According to DFT-HSE06, C3 Hf1 Nb1 Ta1 [P4mm] has a cell volume per atom of 11.5 A^3/atom.
At the r2SCAN+SOC level, Cs1 Rb1 S4 Sn1 Th1 [P2/m] shows a cell volume per atom of 30.8 A^3/atom.
According to HISS, Ga1 N5 Y4 [C2/m] has a cell volume per atom of 13.5 A^3/atom.
According to SCAN+rVV10, hcp Ag [P63/mmc] has a cell volume per atom of 16.9 A^3/atom. Measurements on Ag (P63/mmc) find a volume of 17.81 Å³/atom (diffraction).